hybrid DFT (HSE06) predicts that Zr₃Pd₄As₄ (zirconium palladium arsenide) in I4̄2m, no. 121 (in the unit cell of Zr₃Pd₄Sb₄) has a calculated minimum vertical band gap of 1.183 eV.

DFT-PBEsol predicts that Mg₂SnO₄ (magnesium tin oxide) in Cmc2₁, no. 36 (remark: doubtful) has a directional harmonic mean hole mass ⟨1/mh*⟩⁻¹ of 1.740 m_e.

PBEsol+DMFT gives intermetallic FeIr₂Zn in P4/mmm, no. 123 (ε_biax = +3% in the (001) plane) a largest paramagnetic-state d-shell local moment at long times of 1.819 Bohr magnetons, a highest instantaneous on-site magnetic moment of the d electrons of 2.380 Bohr magnetons and a quasiparticle mass enhancement factor m*/mb of 3.173.

rVV10 predicts that C₇H₅IO₂ in P2₁, no. 4 has a volume of 11.7 Å^3/atom. When it is measured, the volume is 11.98 Å³/atom (153 K, diffraction).

DD-RSH-CAM predicts that Li₂O (lithium oxide) in Pnma, no. 62 (at p = 4 GPa) has a calculated minimum vertical band gap of 10.02 eV.

DFT-PBEsol predicts that Sr2UMgO6 in Fm-3m has a formation energy of -3.11 eV/atom.

DFT (LDA) predicts that IrTeF in P3m1, no. 156 (remark: doubtful: it relaxed to a cell whose proportions differ from the given one's by over 8%; without LO-TO splitting) has a highest optical phonon frequency at Γ of 272 cm^-1.

DFT (r2SCAN) gives intermetallic MoPd₃ in P6₃/mmc, no. 194 a volume of 14.9 Å^3/atom.